Calculated properties

| Formula | Symmetry | Functional | Remark | Result | measured |
|---|---|---|---|---|---|
| HfSiO4 | Cmmm, No. 65 | PBE | without LO-TO splitting | highest optical phonon frequency at Γ 832 cm⁻¹ | HfSiO4 (I41/amd): highest zone-centre phonon 1022 cm⁻¹ (powder, Raman spectroscopy) |
| AgLiZnS2 | I-4m2, No. 119 | LDA | - | volume 16.2 Å³ per atom | - |